First-principles data

We ran PET-OMat (a learned potential that was trained on PBE), at its own relaxed structure and not DFT's on FeAl [Pm-3m] and found that its E_form is -0.33 eV atom⁻¹. When it is measured, the formation enthalpy is -50 kJ/mol (thermochemical measurement).